{"compound": "Al2S3", "space_group": "Cc", "method": "rev-vdW-DF2", "calculated bandgap energy [eV]": 2.9, "measured": "Al2S3 (wurtzite): band gap = 4.1 eV (298 K)"}
{"compound": "ordered GaSb0.25As0.75", "space_group": "I-42m", "method": "LDA", "calculated bandgap energy [eV]": 0.2, "measured": "GaSb0.25As0.75 (alloy, F-43m): band gap = 1.08 eV (film, 300 K, photoemission)"}
{"compound": "cubic perovskite TiMgO3", "method": "GW (G0W0 from PBE)", "calculated bandgap energy [eV]": 2.5, "measured": "TiMgO3 (R-3): band gap = 3.7 eV (298 K)"}
{"compound": "spinel CoNi2S4", "space_group": "Fd-3m", "method": "r2SCAN", "calculated bandgap energy [eV]": 0.0, "measured": "band gap = 0 eV (spinel, metallic, no gap)"}
{"compound": "NbTaC", "space_group": "P3m1", "system": "under uniaxial strain of +2.4% in the [1-100] direction", "method": "PBEsol", "calculated bandgap energy [eV]": 0.0}
{"compound": "ordered Mg0.5Zn0.5O", "space_group": "P-4m2", "system": "under +5.4% shear between [100] and [001]", "method": "PBE", "calculated bandgap energy [eV]": 2.1, "measured": "Mg0.5Zn0.5O (alloy): band gap = 4.5 eV (film, metastable solid solution)"}
{"compound": "ordered In0.5Al1.5O3", "space_group": "Cm", "system": "keeping the InGa3O6 lattice", "method": "PBE", "calculated bandgap energy [eV]": 1.9}
{"compound": "h-BN", "space_group": "P63/mmc", "system": "+1.5% uniaxial strain along [1-100], other dimensions held", "method": "GFN1-xTB (tight binding)", "calculated bandgap energy [eV]": 3.3, "measured": "unstrained BN (hexagonal, P63/mmc): band gap = 6.0 eV (direct)"}
{"compound": "ordered CdS0.1Se0.9", "space_group": "Cm", "system": "under +1.5% shear between [010] and [100]", "method": "HSE06@PBE", "calculated bandgap energy [eV]": 1.4}
{"compound": "defect chalcopyrite CdGa2Se4", "space_group": "I-4", "system": "+1% biaxial strain in the (110) plane", "method": "LDA", "calculated bandgap energy [eV]": 1.2, "measured": "unstrained CdGa2Se4 (I-4): band gap = 2.43 eV"}
{"compound": "PdAgKBr4", "space_group": "Pmmm", "method": "LDA", "calculated bandgap energy [eV]": 0.7}
{"compound": "AlHf5SiC3", "space_group": "R3m", "method": "r2SCAN", "calculated bandgap energy [eV]": 0.0}
{"compound": "ordered GaHf0.5Zr0.5P2F", "space_group": "Imm2", "method": "PBE", "calculated bandgap energy [eV]": 0.0}
{"compound": "PdLi2O2", "space_group": "Immm", "system": "under biaxial strain of +3% in the (100) plane, other dimensions fixed", "method": "PBE", "calculated bandgap energy [eV]": 1.1}
{"compound": "ordered Mg0.875Zn0.125O", "space_group": "Cmmm", "system": "under uniaxial strain of -0.75% in the [100] direction", "method": "LDA", "calculated bandgap energy [eV]": 3.8}
{"compound": "ordered Ge0.25Sn0.75O", "space_group": "Cm", "method": "HSE06@PBE", "calculated bandgap energy [eV]": 2.2}
{"compound": "TaK2SbO6", "space_group": "P4/mmm", "system": "under uniaxial strain of +1% in the [110] direction", "method": "rSCAN", "calculated bandgap energy [eV]": 1.2}
{"compound": "SnGeSiS6", "space_group": "Cc", "system": "-3% biaxial strain in the (001) plane", "method": "HSE06@PBE", "calculated bandgap energy [eV]": 2.7}
{"compound": "ZrS2", "space_group": "P42/nmc", "method": "PBE+D3(BJ)", "calculated bandgap energy [eV]": 0.8, "measured": "ZrS2 (phase not stated): band gap = 1.68 eV (single crystal, 298 K, indirect, E perpendicular to c, optical transmission)"}
{"compound": "LaF3", "space_group": "Pnma", "system": "under uniaxial strain of -0.5% in the [100] direction", "method": "HSE06+D3(BJ)-ATM", "calculated bandgap energy [eV]": 9.7, "measured": "unstrained LaF3 (P-3c1): band gap = 9.7 eV"}
{"compound": "SnTaS2Te2", "space_group": "Imm2", "method": "LAK", "calculated bandgap energy [eV]": 0.0}
{"compound": "Mo4Cr2NbHf", "space_group": "P4/mmm", "method": "r2SCAN", "calculated bandgap energy [eV]": 0.0}
{"compound": "PdPtFe2", "space_group": "P4/mmm", "system": "ferromagnetic (001) planes stacked antiferromagnetically", "method": "PW91", "calculated bandgap energy [eV]": 0.0}
{"compound": "4H-SiC", "system": "under uniaxial strain of +1% in the [11-20] direction", "method": "HSE03", "calculated bandgap energy [eV]": 2.9, "measured": "unstrained SiC (4H, P63mc): band gap = 3.26 eV (indirect)"}
{"compound": "ZnCd6SeTe6", "space_group": "Cm", "method": "WC", "calculated bandgap energy [eV]": 0.5}
{"compound": "Pb3ZrHf2O9", "space_group": "Pm", "method": "HSE06", "calculated bandgap energy [eV]": 3.7}
{"compound": "ordered Hf0.5Ti0.5S2", "space_group": "P-4m2", "method": "HSE03", "calculated bandgap energy [eV]": 0.9}
{"compound": "ordered Si0.5Ge0.5O2", "space_group": "P21", "system": "biaxially strained by +1.5% in the (001) plane", "method": "HSE06", "calculated bandgap energy [eV]": 6.1}
{"compound": "Pd3CoSi4", "space_group": "Pm", "system": "biaxially strained by -1.2% in the (001) plane", "method": "PBEsol", "calculated bandgap energy [eV]": 0.0}
{"compound": "CoSbS", "space_group": "P213", "method": "PBE0", "calculated bandgap energy [eV]": 2.0, "measured": "CoSbS (Pbca): band gap = 0.69 eV (thermal gap from high-temperature resistivity, Arrhenius fit of resistivity)"}
{"compound": "ordered Sn0.25Ge0.5Si0.25O2", "space_group": "Imm2", "method": "HSE06@PBE", "calculated bandgap energy [eV]": 3.7}
{"compound": "BaSr2O3", "space_group": "P-3m1", "method": "r2SCAN", "calculated bandgap energy [eV]": 3.2}